Calculated properties

According to r2SCAN, CdZn3S4 (space group P-43m) has a volume per atom of 20.9 Å³ per atom.
At the r2SCAN level, CaAl2SiN4 (space group I-42m) shows a volume per atom of 11.1 Å³ per atom.
At the PBEsol level, BiNiTe (space group Pmn2_1) shows a volume per atom of 22.6 Å³ per atom.
According to r2SCAN+U, Bi2ZnFe2O8(OH)2 (space group P2_1/c) has a volume per atom of 12.2 Å³ per atom.
At the r2SCAN+rVV10 level, orthorhombic LiInS2 shows a volume per atom of 22.5 Å³ per atom. In the lab, it shows a volume of 22.43 Å³/atom (diffraction).
At the r2SCAN+rVV10 level, Mg2GeO4 (space group Pnma) shows a volume per atom of 10.8 Å³ per atom. In the lab, Mg2GeO4 (Fd-3m) shows a volume of 10.01 Å³/atom (diffraction).
At the vdW-DF-cx level, Sc3Se4 (space group R3m) shows a volume per atom of 22.6 Å³ per atom.
According to r2SCAN, Er2V2O7 (space group Fd-3m) has a volume per atom of 11.1 Å³ per atom.
According to r2SCAN+U, Mg3MnO4 (space group R-3m) has a volume per atom of 9.7 Å³ per atom.
At the r2SCAN level, kyanite (Al2SiO5) shows a volume per atom of 9.2 Å³ per atom. When it is measured, the volume is 9.17 Å³/atom (diffraction).
At the r2SCAN level, ZrNb2C (space group Cmmm) shows a volume per atom of 16.4 Å³ per atom.
At the HSE06 level, Sr2LaSbO6 (space group P2_1/c) shows a volume per atom of 15.0 Å³ per atom.
At the r2SCAN level, Li6Mg (space group R-3) shows a volume per atom of 20.9 Å³ per atom.
According to HSE06, Tl2Cu2SnTe4 (space group Fmm2) has a volume per atom of 29.4 Å³ per atom.
According to r2SCAN, SrCaSi (space group Pnma) has a volume per atom of 30.3 Å³ per atom. In the lab, SrCaSi (Pnma) shows a volume of 30.63 Å³/atom (diffraction).
According to r2SCAN, ZnAl4As4Se (space group R3m) has a volume per atom of 22.9 Å³ per atom.
At the r2SCAN+rVV10 level, RbMgAlF6 (space group Imma) shows a volume per atom of 13.6 Å³ per atom.
According to r2SCAN+rVV10, SrSb2 (space group P2_1/m) has a volume per atom of 31.8 Å³ per atom.
According to r2SCAN, TiGaAl2 (space group I4/mmm) has a volume per atom of 15.6 Å³ per atom.
According to r2SCAN+rVV10, LiCdCl3 (space group Pnma) has a volume per atom of 22.9 Å³ per atom.
According to r2SCAN+rVV10, Ba2Sn2Bi (space group P4/mbm) has a volume per atom of 36.7 Å³ per atom.
At the r2SCAN level, RbCuHfSe3 (space group Cmcm) shows a volume per atom of 25.2 Å³ per atom.
According to r2SCAN, Sc2NbN3 (space group P-3m1) has a volume per atom of 11.0 Å³ per atom.
According to r2SCAN, Ni4SiB (space group P21/m) has a volume per atom of 9.8 Å³ per atom.
According to r2SCAN+rVV10, BiPdSe (space group P213) has a volume per atom of 22.5 Å³ per atom.
At the r2SCAN+U level, SrNiO2 (space group Cmcm) shows a volume per atom of 13.8 Å³ per atom. As measured, it has a volume of 14.34 Å³/atom (diffraction).
According to r2SCAN+rVV10, AlTe (space group P6_3/mmc) has a volume per atom of 31.4 Å³ per atom.
At the r2SCAN+rVV10 level, LiAcBi (space group P-6m2) shows a volume per atom of 29.7 Å³ per atom.
At the r2SCAN level, ZrTi2O (space group Cc) shows a volume per atom of 15.1 Å³ per atom. As measured, ZrTi2O (Cmmm) has a volume of 15.04 Å³/atom (diffraction).
At the HSE06+D3 level, RbLiTe (space group P4/nmm) shows a volume per atom of 29.5 Å³ per atom.
According to r2SCAN, Mn3Co (space group Cmcm) has a volume per atom of 12.9 Å³ per atom.
According to r2SCAN, ordered Sr0.75Ca0.25S (space group Cmmm) has a volume per atom of 26.5 Å³ per atom.